Simulation summary

EAM (force field) predicts that monoclinic FePd2Ni6 (C2/m, no. 12) (remark: without LO-TO splitting) has an ω_max(Γ) of 262 cm⁻¹.
r2SCAN predicts that monoclinic Pb3Hg3SeTe4S (Cm, no. 8) has a formation energy per atom of -0.3 eV per atom.
optB86b-vdW predicts that the point defect Ti_i^0 in monoclinic TiAl7 (C2/m, no. 12) (32-atom supercell) has a near-Fermi-level density of states (DOS, window half-width ≈ 0.4 eV) of 0.504 states/eV per atom.
HSE06 gives hexagonal Mn2Fe5Co (11-20) (P-6m2, no. 187) (3.7 Å slab) (remark: doubtful: the cells may differ in a second way, such as a distortion that only some of them made, so their differences needn't come from the stated change) a net magnetization of 2.9 μ_B/atom.
MACE-MPA-0 (machine-learned potential) predicts that rhombohedral Zn2SiO4 (R-3, no. 148) has a volume of 13 Å3/atom. In the lab, Zn2SiO4 (R-3) shows a volume of 12.52 Å³/atom (diffraction).
r2SCAN predicts that the point defect V_Mn^0 (site 1 of 2) in orthorhombic Nb4Mn3Fe (Pmmm, no. 47) (32-atom supercell) has a mean outward relaxation of the nearest neighbours around the defect of -0.048 Å and a largest host-atom relaxation distance of 0.052 Å.
rev-vdW-DF2 gives tetragonal TaNb4Ge3 (101) (I4/mcm, no. 140) (9.1 Å slab) (remark: doubtful: it includes the strain energy of another functional's geometry) a surface energy of 2.1 J/m2.
OFR2 predicts that Cd4ZnHgSe5Te (Cm) (remark: doubtful: it includes the strain energy of another functional's geometry) has a mixing energy relative to Cd4Zn2Se5Te and Cd4Hg2Se5Te in the Cm structure of 5.247 meV per atom.
HSE06 predicts that Fe5Al3B2 (P4/mbm) has a near-Fermi-level density of states (DOS, window half-width ≈ 0.4 eV) of 0.269 states/eV per atom, a spin polarisation of the electronic states near the Fermi level of -19.20 % and a maximum local spin moment of 2.348 μB.
mTASK gives the (100) surface of Ta2Pt (I4/mcm) (12.7 Å film) a near-Fermi-level density of states (DOS, window half-width ≈ 0.2 eV) of 0.790 states/eV per atom.
MACE-MPA-0 (machine-learned potential) gives tetragonal Zr2Ga (I4/mcm, no. 140) a bulk modulus B0 of 89 GPa.
GAM gives hexagonal MgYPd (10-10) (P-62m, no. 189) (19.2 Å slab) a workfunction of 3.0 eV.
HSE06 predicts that trigonal SrMnTeO6 (11-20) (P312, no. 149) (5.1 Å slab) has a maximum local spin moment of 2.451 μB.
PBEsol+SOC gives the point defect Ce_Gd in hexagonal GdCuO2 (P63/mmc, no. 194) (1 out of 8) (remark: doubtful) a net spin magnetization integrated over the cell of 49.33 μB, a maximum local spin moment of 6.709 μB and a largest single-atom μ_orb (magnitude) of 0.405 μB.
HSE06+D3(BJ) predicts that the point defect Bi_Sn (site 5 of 5) in orthorhombic CdSn7O8 (Amm2, no. 38) (7.14% Bi doping) has a theoretical energy gap between occupied and unoccupied states of 0.000 eV.
PET-OMat-S (machine-learned potential) predicts that neutral vanadium on the Ni site (next to 2 Ni, 4 V and 6 Zr) in orthorhombic ZrVNi (Amm2, no. 38) (36-atom simulation cell, with respect to the elemental phases) has a defect formation energy of 0.7 eV.